Calculated properties

1. AuLiSr2P2 (Pmm2): HISS+SOC atomic volume 22.6 Å³/atom
2. FeGe2 (I4/mcm): rSCAN enthalpy of formation 0.09 eV atom⁻¹
3. GaLuF6 (R-3): PBEsol effective mass of electrons 0.55 m_0
4. TaRbP2O8 (C2/m): DD-RSH-CAM computed minimum vertical band gap 7.391 eV
5. SrTiPb2O6 (F-43m): PBEsol computed band gap 1.87 eV
6. C2I4O2Pt2 (C2/c): rev-vdW-DF2 (remark: doubtful) effective mass of electrons 2.40 m_0
7. Y5Ti3N8 (R-3m), +1.6% uniaxial strain along [1-100]: PBEsol atomic volume 12.3 Å³/atom
8. GaBSb2 (R3m): PBEsol atomic volume 22.9 Å³/atom
9. CuAl2-type dimolybdenum boride, +1% [001] uniaxial strain: PBEsol atomic volume 12.0 Å³/atom [expt.: unstrained Mo2B (I4/mcm): volume 12.15 Å³/atom (diffraction)]
10. Ta2Mg2O7 (C2/m), -1% [100] uniaxial strain: PBEsol computed band gap 3.80 eV
11. AgRuNi2C (P4/mmm): HSE06 min. optical phonon freq. at Γ (imag. as negative) 106.9 cm⁻¹
12. AgPd2Ba2 (C2/c): HSE06 computed band gap 0.00 eV